Calculated properties

Sn3O4 (tritin tetraoxide) in P21/c, no. 14 | RS-DDH | theoretical E_gap 2.79 eV [measured: Sn3O4 (P21/c): band gap = 2.46 eV (powder, nanostructure, UV-vis diffuse reflectance)]